Benchmark for EuPdGe (P21/c)

Volume
- calculated, r2SCAN: 21.94 Å³/atom
- lab: 22.18 Å³/atom (diffraction)